DFT results

At the DFT-r2SCAN level, palladium on the gold site in AuSb2 (space group Pa-3, No. 205) (on 1 of 8 sublattice sites) shows a mean density of states in a window of roughly ±0.4 eV centred on EF of 0.405 states/eV per atom.
At the DFT-PBEsol level, tantalum on the tungsten site in WTiSiGe (space group Pmm2, No. 25) (on 1 of 8 sublattice sites) shows a mean density of states in a window of roughly ±0.4 eV centred on EF of 0.478 states/eV per atom.
According to DFT-PBEsol, spinel LiTi2O4 (space group Fd-3m) has a mean density of states in a window of roughly ±0.4 eV centred on EF of 0.336 states/eV per atom.
According to revTPSS, a neutral ruthenium vacancy (next to 8 Ru and 6 Si) in Ru5Si3 (space group Pbam, No. 55) (32 atoms per supercell) has a mean density of states in a window of roughly ±0.4 eV centred on EF of 0.691 states/eV per atom.
At the DFT-r2SCAN level, zirconium on the tungsten site (site 1 of 4) in W2MoN3 (space group P3m1, No. 156) (Zr doping level: 25%) shows a mean density of states in a window of roughly ±0.4 eV centred on EF of 0.621 states/eV per atom.
At the DFT-PBE level, W3Ta2MoB2P2 (space group Pm, No. 6) shows a mean density of states in a window of roughly ±0.4 eV centred on EF of 0.471 states/eV per atom and a ΔH_mix relative to W3Mo3B2P2 (Amm2) and W3Ta3B2P2 (Amm2) of -11.82 meV per atom.
At the r2SCAN+D4 level, La3In4I (space group I4/mcm, No. 140) shows a mean density of states in a window of roughly ±0.4 eV centred on EF of 0.409 states/eV per atom.
According to PBE+D3(BJ), a neutral tellurium vacancy (site 4 of 6) in BiSb3Te6 (space group Cm, No. 8) (30 atoms per supercell) (remark: doubtful: the average over energy may be far from the value at the Fermi level itself, and can even change the other way) has a mean density of states in a window of roughly ±0.4 eV centred on EF of 0.265 states/eV per atom.
According to DFT-r2SCAN, a neutral Pt vacancy (site 1 of 4) in Pt4GeSi3 (space group Pm) (32-atom cell) has a mean density of states in a window of roughly ±0.4 eV centred on EF of 0.252 states/eV per atom.
At the PBE+D3 level, neutral antisite gallium on the arsenic sublattice (next to 3 Ga and 1 In) in InGa2SbAs2 (space group P3m1, No. 156) (24 atoms per supercell) shows a mean density of states in a window of roughly ±0.4 eV centred on EF of 0.239 states/eV per atom.
According to DFT-r2SCAN, Ge substituting for Ag in hcp Ag (space group P63/mmc) (1 in 36) has a mean density of states in a window of roughly ±0.4 eV centred on EF of 0.266 states/eV per atom.
At the DFT-PBE level, a neutral sulfur vacancy in daubréelite (FeCr2S4) (28 atoms per supercell) shows a mean density of states in a window of roughly ±0.4 eV centred on EF of 0.501 states/eV per atom, a spin polarization near the Fermi level of 92.49 %, a total spin magnetic moment of the cell of 9.999 Bohr magnetons and a max. atomic spin moment ms of 3.020 Bohr magnetons.
At the DFT-r2SCAN level, a neutral Li vacancy (site 2 of 2) in Li3In (space group I4/mmm) (32-atom cell) shows a mean density of states in a window of roughly ±0.4 eV centred on EF of 0.375 states/eV per atom.
At the r2SCAN+D3(BJ)-ATM level, I substituting for S (next to 3 Zr) in ZrMoS4 (space group P-6m2) (under -1.6% of biaxial strain in the (0001) plane, 1 in 16) shows a mean density of states in a window of roughly ±0.4 eV centred on EF of 0.218 states/eV per atom.
According to DFT (LDA), NbReSi4 (space group P-1, No. 2) has a mean density of states in a window of roughly ±0.4 eV centred on EF of 0.212 states/eV per atom.
According to TPSS, ZrWS2 (space group Pmm2, No. 25) has a mean density of states in a window of roughly ±0.4 eV centred on EF of 0.551 states/eV per atom.
According to WC, vanadium on the titanium site in cubic Laves phase TiCo2 (on 1 of 8 sublattice sites) has a mean density of states in a window of roughly ±0.4 eV centred on EF of 1.431 states/eV per atom and a max. atomic spin moment ms of 0.004 Bohr magnetons.
According to revPBE, Au substituting for Ni in NiZnSb (space group F-43m) (1 in 8) has a mean density of states in a window of roughly ±0.4 eV centred on EF of 0.338 states/eV per atom.
At the RPBE level, WTiCAl (space group R3m, No. 160) shows a mean density of states in a window of roughly ±0.4 eV centred on EF of 0.596 states/eV per atom.
At the DFT-PBEsol level, Co4HfZrSi4 (space group Cmmm, No. 65) shows a mean density of states in a window of roughly ±0.4 eV centred on EF of 0.587 states/eV per atom.
At the DFT-r2SCAN level, TaW3Mo2 (space group Amm2, No. 38) shows a mean density of states in a window of roughly ±0.4 eV centred on EF of 0.419 states/eV per atom and a ΔH_mix relative to W2Mo (Fmmm) and Ta2Mo (Fmmm) of -50.28 meV per atom.
At the DFT-PBEsol level, MnS (space group Fm-3m, No. 225) (remark: not the ground state) shows a mean density of states in a window of roughly ±0.4 eV centred on EF of 0.616 states/eV per atom, a spin polarization near the Fermi level of -18.44 % and a max. atomic spin moment ms of 3.737 Bohr magnetons. In experiments on it, the ordered moment is 4.54 μB (for Mn, at 4.2 K, by neutron diffraction).
At the BLYP level, neutral interstitial carbon in Si2CGe (space group P3m1, No. 156) (32 atoms per supercell) shows a mean density of states in a window of roughly ±0.4 eV centred on EF of 0.195 states/eV per atom.
According to DFT-PBE, NbWTi2O8 (space group Cmmm, No. 65) has a mean density of states in a window of roughly ±0.4 eV centred on EF of 0.497 states/eV per atom.
At the DFT-PBE level, ThCr2Si2-type BaRu2As2 shows a mean density of states in a window of roughly ±0.4 eV centred on EF of 0.397 states/eV per atom.
At the rev-vdW-DF2 level, bismuth on the ruthenium site in rutile-type RuO2 (Bi doping level: 25%) shows a mean density of states in a window of roughly ±0.4 eV centred on EF of 0.655 states/eV per atom.
At the DFT-PBEsol level, aluminum on the germanium site in A15 Nb3Ge (space group Pm-3n, No. 223) (on 1 of 8 sublattice sites) (remark: doubtful) shows a mean density of states in a window of roughly ±0.4 eV centred on EF of 1.049 states/eV per atom.
According to DFT-PBEsol, a neutral tungsten vacancy in W2Ta3 (space group Fmmm, No. 69) (35 atoms per supercell) has a mean density of states in a window of roughly ±0.4 eV centred on EF of 0.934 states/eV per atom.
At the PBE+D3(BJ) level, niobium on the tantalum site in TaWS3Se (space group P3m1, No. 156) (on 1 of 4 sublattice sites) (remark: doubtful) shows a mean density of states in a window of roughly ±0.4 eV centred on EF of 0.354 states/eV per atom.
At the DFT-PBEsol level, Ta3V3B4 (space group P2/m) shows a mean density of states in a window of roughly ±0.4 eV centred on EF of 0.363 states/eV per atom, a VRH shear modulus G of 195.8 GPa, an E_VRH of 472.6 GPa and a Voigt-Reuss-Hill Poisson ratio ν_VRH of 0.207.
At the DFT-PBE level, Au substituting for Cu in KCuF3 (space group Pm-3m) (25% Au) shows a mean density of states in a window of roughly ±0.4 eV centred on EF of 0.303 states/eV per atom.
According to DFT (LDA), Si substituting for As in In3NAsSb (space group P3m1) (1 in 4) (remark: doubtful) has a mean density of states in a window of roughly ±0.4 eV centred on EF of 0.254 states/eV per atom.